Simulation summary

- NiSi [Pmmn, no. 59], under +3.38% shear between [001] and [010]: rev-vdW-DF2 (remark: without LO-TO splitting) maximum zone-center phonon frequency (no LO-TO splitting) 406 1/cm; vs experiment: NiSi (Pnma): highest zone-centre phonon = 398 cm⁻¹ (film, Raman scattering at room temperature)
- Li$_{2}$ZnSnSeTe$_{3}$ [Cm, no. 8]: MACE-MPA-0 (machine-learned potential) (remark: without LO-TO splitting) maximum zone-center phonon frequency (no LO-TO splitting) 336 1/cm
- PdNi$_{2}$AgSn$_{2}$ [Cmmm, no. 65]: HSE03 (remark: without LO-TO splitting) maximum zone-center phonon frequency (no LO-TO splitting) 244 1/cm
- cubic Rb$_{2}$SiF$_{6}$: DFT (PBEsol) (remark: without LO-TO splitting) maximum zone-center phonon frequency (no LO-TO splitting) 718 1/cm; vs experiment: highest zone-centre phonon = 732 cm⁻¹ (powder, infrared absorption in Nujol mull)